DFT results

Calculations on CdHgS2 (P-4m2) (on the lattice of CdHgSe2) with DFT (PBE) (remark: doubtful) yield a C44 of 19.69 GPa, an isotropic Poisson ratio (VRH) of 0.249, a v_L (polycrystal) of 3.011 km/s, a transverse sound velocity v_t of the polycrystalline aggregate of 1.741 km/s and a Debye temperature (elastic) of 183.9 K.
Calculations on HfWN2 (P-6m2) (+1.2% biaxial strain in the (0001) plane) with DFT (PBE) yield a volume of 11.1 Å³ per atom.
With DFT (r2SCAN), we obtain for As3 Ca2 In3 (P4mm) a volume of 24.3 Å³ per atom.
With PET-OMAD-S (machine-learned potential), we obtain for Mo1 N2 Zr1 (P-6m2) a VRH shear modulus G of 73.17 GPa, a modulus of elasticity (Hill average) of 198.7 GPa, a C11 of 332.0 GPa, a C12 of 233.6 GPa, a C13 of 108.6 GPa and a C33 of 539.8 GPa.
With DFT (PBE), we obtain for ordered Hf0.5Ti0.5Ge (Cmmm) (uniaxial strain ε = +3% along [010]) a longest Hf–X distance (X = first-shell neighbor) of 3.179 Å and a mean lateral strain ε_lat of -0.605 %.
Calculations on Pb9TiO11 (P4) (-0.75% biaxial strain in the (001) plane) with DFT (LDA) yield a hole effective mass (harmonic mean over directions) of 1.561 m_e.
Measurements on NaBiTi2O6 (alloy, R3c) find a band gap of 3.26 eV (diffuse reflectance). Calculations on NaBiTi2O6 (P4/mmm) with DFT (LDA) yield a calculated band gap E_g of 1.91 eV.
Calculations on Ge1 Mg2 O6 Ti1 (R3) with SevenNet-0 (machine-learned potential) yield an E_f of -2.56 eV/atom.
With DFT (PBEsol), we obtain for Mo1 Si4 Ti1 (F222) (uniaxial strain ε = +1% along [100]) a DOS within ~0.2 eV of E_F of 0.374 states/eV per atom, an E_strained − E_unstrained of 1.462 meV atom⁻¹ and a uniaxial normal stress (compression negative) of 3.687 GPa.
Calculations on ordered CdS0.5Se0.5 (P3m1) (P3m1 ordering, 17% unlike pairs) with MACE-MPA-0 (machine-learned potential) yield a volume of 28.2 Å³ per atom.
Calculations on Nb1 O6 Pb2 Ti1 (R3m) with SevenNet-l3i5 (machine-learned potential) yield a VRH shear modulus G of 54.19 GPa, a modulus of elasticity (Hill average) of 141.1 GPa, a C11 of 208.5 GPa, a C12 of 82.56 GPa, a C13 of 78.18 GPa and a C33 of 175.9 GPa.
Calculations on Ba2 O6 Pb1 Zr1 (Fm-3m) (+1.5% isotropic strain within the (111) plane) with DFT (PBE) yield a hole effective mass (harmonic mean over directions) of 1.273 m_e.
Calculations on F3 N3 Ni2 Ti2 (R3) (-2% isotropic strain within the (0001) plane) with DFT (PBE) (remark: doubtful: the gap is so narrow that the bands may be inverted) yield a hole effective mass (harmonic mean over directions) of 4.412 m_e.
With hybrid DFT (HSE06), we obtain for ordered In0.25Sc0.25Al0.5N (P3m1) (keeping the InGaAl2N4 lattice) a calculated E_g^dir of 2.845 eV.
With PW91, we obtain for ordered Sn0.75Si0.25O2 (Cmmm) (uniaxial strain ε = +1% along [001]) a volume of 11.7 Å³ per atom.
Calculations on O6 Pb1 Sn1 Sr2 (P4/mmm) with DFT (PBEsol) yield a volume of 14.3 Å³ per atom.